DFT results

1. alpha-Bi2O2(SeO3): LDA (remark: of the electrons alone, at long wavelengths) refractive index 2.32, optical anisotropy Δn 0.112
2. monoclinic TaCl3 (No. 12): HSE06 lattice constant a 6.239 Å, lattice constant b 9.854 Å, c-axis lattice parameter 7.124 Å, lattice parameter β 98.61 °
3. α-Na2B4O7 (P-1): revTPSS lattice constant a 6.591 Å, lattice constant b 8.730 Å, c-axis lattice parameter 10.605 Å, unit-cell parameter α 93.23 °, lattice parameter β 94.34 °, lattice angle γ 90.75 °
4. hexagonal K3SmGa3B12S12I (No. 182): r2SCAN+D3 volume 20.6 Å³/atom [measured: volume 21.05 Å³/atom (293 K, diffraction)]
5. orthorhombic CeNiC2 (No. 38): AM05, Reuss's bound, as under hydrostatic pressure B_0 162 GPa
6. cubic Ca3Fe2Si3O12 (No. 230): AM05 volume 11.0 Å³/atom [measured: volume 10.95 Å³/atom (200 K, diffraction)]
7. sphalerite-type CuF: BEEF-vdW formation energy from the elements -0.93 eV/atom
8. B1 KI: r2SCAN+rVV10 zone-centre transverse optical phonon frequency 110 1/cm [measured: zone-centre TO phonon 101 cm⁻¹ (cubic)]
9. Fe2(SeO3)3 (P63/m): revTPSS lattice constant a 8.026 Å, c-axis lattice parameter 7.385 Å [measured: a = 7.872, c = 7.326 Å (single crystal, single-crystal X-ray diffraction)]
10. monoclinic KClO3: r2SCANh lattice constant a 4.639 Å, lattice constant b 5.566 Å, c-axis lattice parameter 6.901 Å, lattice parameter β 107.94 ° [measured: a = 4.657, b = 5.591, c = 7.099 Å (single crystal, single-crystal X-ray diffraction, on the paper's own axes)]
11. Ca4GdO(BO3)3 (Cm): PBE0 formation energy from the elements -3.09 eV/atom
12. lacunar spinel GaV4Se8 (No. 216), structure from r2SCAN relaxation: HISS computed energy gap 0.00 eV [measured: band gap 0.17 eV (cubic lacunar spinel, single crystal, 300 K, infrared reflectivity)]
13. monoclinic Tl2Hg3S4 (No. 15), geometry from r2SCAN plus rVV10 nonlocal correlation: LC-ωPBE computed energy gap 6.63 eV [measured: optical gap 2.05 eV (at an unstated temperature)]
14. Tl4PbTe3 (I4/mcm): vdW-DF2 formation energy from the elements -0.38 eV/atom
15. rhombohedral Sb2Te3 (No. 166): PET-OMATPES (a learned potential that was trained on r2SCAN), at its own relaxed structure and not DFT's formation energy from the elements -0.15 eV/atom [measured: formation enthalpy -56.49 kJ/mol (273 K, metal solution calorimetry)]
16. hcp Er: rev-vdW-DF2 (remark: 4f moments left out) total magnetic moment per atom 0.00 Bohr magnetons per atom [measured: saturation moment per atom 9 μB]